[PBE+D3(BJ)] SrCd2Sb2 in P-3m1: cell volume per atom = 30 Å3/atom; vs experiment: volume 30.04 Å³/atom (diffraction)
[DFT (LDA)] demicheleite-(Cl) (BiSCl) in Pnma, +0.5% isotropic strain within the (001) plane: cell volume per atom = 24 Å3/atom; vs experiment: unstrained BiSCl (Pnma): volume 25.33 Å³/atom (diffraction)
[DFT-PBE] ScGa2Al2N5 in C2/m: cell volume per atom = 10 Å3/atom
[SCAN] zinc blende Si0.5Ge0.5 in F-43m, +2.4% isotropic strain within the (110) plane: cell volume per atom = 22 Å3/atom
[DFT-PBE] ZrTi2N3 in Immm: cell volume per atom = 11 Å3/atom
[DFT-PBEsol] Pb2CaFeO4 in Pmmm: cell volume per atom = 15 Å3/atom
[PBE+D3(BJ)] ReSSe in P63mc: cell volume per atom = 18 Å3/atom
[DFT-PBEsol] LiGaSe2 in R3m, Pm ordering, 50% unlike pairs: cell volume per atom = 23 Å3/atom; vs experiment: LiGaSe2 (Pna21): volume 22.98 Å³/atom (diffraction)
[PET-MAD-S 1.6+D3(BJ) (machine-learned potential)] trigonal Mg3As2: cell volume per atom = 21 Å3/atom; vs experiment: Mg3As2 (Pn-3m): volume 22.70 Å³/atom (diffraction)
[PET-OMat-S (machine-learned potential)] Ni20B6Sn3 in Fm-3m, uniaxial strain ∥ [111]: -3%: cell volume per atom = 10 Å3/atom; vs experiment: unstrained Ni20B6Sn3 (Fm-3m): volume 10.26 Å³/atom (diffraction)
[optB88-vdW] ZrSSe in P3m1: cell volume per atom = 24 Å3/atom
[DFT-PBEsol] Fe2PtNi5 in Pmm2: cell volume per atom = 11 Å3/atom
[PET-OMat-S (machine-learned potential)] Cu2Se in Pn-3m, P = 4.5 GPa: cell volume per atom = 22 Å3/atom; vs experiment: Cu2Se (F-43m) at ambient pressure: volume 16.60 Å³/atom (diffraction)
[DFT-PBE] Pd2HgAg in C2/m, -2% biaxial strain in the (010) plane: cell volume per atom = 17 Å3/atom
[PET-OMat-S (machine-learned potential)] Mg2SSe in P3m1, at 4 GPa: cell volume per atom = 23 Å3/atom
[DFT (LDA)] In3AlGa2N6 in P31m: cell volume per atom = 13 Å3/atom